Within PET-OMat-S (machine-learned potential), Ta₂O₅ in Cmmm (uniaxial [100] strain of -3%) is found to have a volume of 14.0 Å^3/atom. In experiments on unstrained Ta2O5 (Pmmm), the volume is 12.73 Å³/atom (diffraction).
NbW₃S₇Se in P3m1 was studied in PBE+D3(BJ), where its volume equals 17.9 Å^3/atom.
Within DFT-LDA, AuCu3As2 in P-4m2 is found to have a volume of 14.7 Å^3/atom.
Within r2SCAN meta-GGA, Sc2AlN3 in C2/m is found to have a volume of 10.5 Å^3/atom.
CuPt-ordered CuGaS₂ was studied in MACE-MPA-0 (machine-learned potential), where its volume equals 17.7 Å^3/atom. Experimentally, CuGaS2 (I-42d) has a volume of 18.72 Å³/atom (diffraction).
Within PET-OMAD-S (machine-learned potential), PtCoTe₂ in R3̄m is found to have a volume of 21.6 Å^3/atom.
Within PET-OMat-S (machine-learned potential), ThCr2Si2-type BaFe₂As₂ (uniaxial [001] strain of +0.8%) is found to have a volume of 20.2 Å^3/atom. When unstrained BaFe2As2 (I4/mmm) is measured, the volume is 20.43 Å³/atom (293 K, diffraction).
HfMo₃N₄ in C2/m was studied in MACE-MPA-0 (machine-learned potential), where its volume equals 10.6 Å^3/atom.